According to PET-OMAD-S (machine-learned potential), Cs5K3S2Se2 (Cm, monoclinic) has a heat of formation of -1.06 eV per atom.
According to hybrid DFT (HSE06), InGaPSb (P3m1, trigonal) (+4.5% shear deformation between [0001] and [1-100]) has a lowest zone-center optical phonon frequency (negative if imaginary) of 48.78 1/cm.
According to PBEsol+SOC, VMo (Pm-3m, cubic) has an average volume per atom of 14.0 A^3/atom.
At the r²SCAN+SOC level, GaAl4PSb4 (R3m, rhombohedral) (+3% (0001) biaxial strain, out-of-plane dimension fixed) shows an energy difference ΔE with respect to the unstrained lattice of 20.96 meV/atom and a ⟨σ_∥⟩ (tension positive) of 3.813 GPa.
According to DFT (r2SCAN), Li3Zn (P4/mmm, tetragonal) has a mass per unit volume of 2.069 g/cm3, a mean NN distance of 2.764 Å, a unit-cell edge length a of 2.962 Å, a c of 7.888 Å and a mean Li-site bond distance (CN = 12) of 2.951 Å.
At the r²SCAN+D3(BJ) level, BaMgBiF (P4/nmm, tetragonal) ((001) plane strained biaxially by -2%) shows a calculated band gap of 1.38 eV. Measurements on unstrained BaMgBiF (LaOAgS-type (1111) tetragonal, P4/nmm) find a band gap of 0.9 eV (powder, diffuse reflectance).
According to DFT (PBEsol), Sn4SSe3 (R-3m) has a lowest zone-center optical phonon frequency (negative if imaginary) of 29.13 1/cm.
At the HISS level, Pt2AuZn3 (P4/mmm, tetragonal) (pressure: 3 GPa) shows a lowest zone-center optical phonon frequency (negative if imaginary) of 49.99 1/cm.
At the DFT (PBEsol) level, GaBr2I (P63/mmc, hexagonal) (remark: doubtful) shows a static dielectric constant κ of 15.2.
According to hybrid DFT (HSE06), W2Se2STe (Cm, monoclinic) has a calculated band gap of 1.01 eV.
According to PET-MAD-S 1.6 (machine-learned potential), Ag5H4F (R-3m, rhombohedral) has a lowest zone-center optical phonon frequency (negative if imaginary) of -33.43 1/cm.
At the HSE06+D3(BJ) level, ordered V2Te0.25Se0.75 (I4mm, tetragonal) shows a calculated band gap of 0.00 eV.